Calculated properties

1. ordered In₀.₄Al₀.₆P in R3m: r²SCAN formation enthalpy -0.6 eV per atom
2. C₇H₉NO₂S in P1, under 3 GPa: r2SCAN+rVV10 calculated Eg^dir 4.146 eV
3. C₆H₈N₂ in P2₁/c: r2SCAN+D3(BJ) average volume per atom 9 Å³/atom; vs experiment: volume 9.10 Å³/atom (20 K, diffraction)
4. Cr6WSi in Pm-3: GGA-PBEsol density of states within about 0.2 eV of the Fermi energy 0.979 states/eV per atom, Voigt–Reuss–Hill shear modulus 109.0 GPa, E_Hill 287.6 GPa, C11 461.3 GPa, C12 167.3 GPa, C44 89.10 GPa
5. ZnNi₂Ti₃ in P4/mmm, sheared by +1.5% between the [001] and [110] axes: r²SCAN density of states within about 0.2 eV of the Fermi energy 1.251 states/eV per atom, strain energy Es 0.541 meV atom⁻¹, shearing stress (τ) 0.812 GPa
6. GaZnAgSe₃ in Cm: MACE-MPA-0 (machine-learned potential) incompressibility 50 GPa
7. ordered TiSe₀.₇₅Te₁.₂₅, 2D sheet, with the lattice vectors of Zr₄Se₃Te₅: GGA-PBEsol (remark: doubtful) electron work function 5.0 eV
8. AlKS₂ in C2: SCAN (remark: doubtful: it includes the strain energy of another functional's geometry) formation enthalpy -1.5 eV per atom
9. GaAlNi₃V in P4mm: PET-OMat-S (machine-learned potential) average volume per atom 12 Å³/atom
10. Hf3ZrFe4 in P4/mmm: LAK density of states within about 0.2 eV of the Fermi energy 0.140 states/eV per atom
11. CoNa₂F₂Cl₂ in C2/m, UUDD spin arrangement: GGA-PBEsol mean distance to the closest neighbouring atom 2.174 Å
12. Pb2SnS3 in Immm: r²SCAN calculated band gap 0.2 eV
13. NiFe in R3̄m: DFT-LDA density of states within about 0.2 eV of the Fermi energy 0.942 states/eV per atom, average band velocity magnitude at EF 3.453 10⁵ m/s, near-EF spin polarization -40.34 %, largest atomic spin magnetic moment 2.369 μB; vs experiment: Fe0.5Ni0.5 (alloy, Fm-3m): ordered moment 2.6 μB (for Fe, neutron diffraction and magnetometry)
14. ordered Sr₀.₅Ca₀.₅Sn₀.₅Ge₀.₅Se₂ in P1: PET-OMAD-S (machine-learned potential) shear sound speed (polycrystalline) 2.197 km s⁻¹, Debye temperature derived from elastic moduli 242.5 K
15. Ce₂O₂Cl₅ in Cmmm: SevenNet-l3i5 (machine-learned potential) average volume per atom 29 Å³/atom
16. Ir5Pd in P4/mmm, on the lattice of Pt5Pd: HSE calculated band gap 0.0 eV
17. In2AlP3 in C2/m, +1.5% biaxial strain in the (001) plane: r²SCAN average volume per atom 20 Å³/atom
18. V2CuSi in Ama2: PBEsol+DMFT long-time d-shell moment in the paramagnet (maximum over sites) 0.395 μB, max. instantaneous d moment 1.951 μB, quasiparticle mass renormalization 1.314
19. NbZrCN in P4/mmm: PET-OMat-S (machine-learned potential) average volume per atom 12 Å³/atom
20. SnCdBeO₄ in I4̄: SevenNet-0+D3(BJ) (machine-learned potential) wavenumber of the lowest-lying optical phonon at the Brillouin zone centre (negative if imaginary) 103.2 cm^-1
21. Hf2ZrCo2Ga6 in Pmmn: GGA-PBE unit-cell edge length a 5.368 Å, lattice parameter b 8.626 Å, c 7.630 Å
22. 33R-silicon carbide in R3m, biaxial ε∥ = +1.2%, (101̄0) plane: HSE calculated band gap 2.7 eV; vs experiment: unstrained SiC (33R, R3m): band gap 3.0 eV
23. In₃P₂As in I4̄m2: GGA-PBEsol (remark: doubtful: the gap is so narrow that the bands may be inverted) electron effective mass m* 0.02 m_e
24. Co₃Ru₇Mo₂ in Pm: r²SCAN total magnetic moment per atom 0.3 μB/atom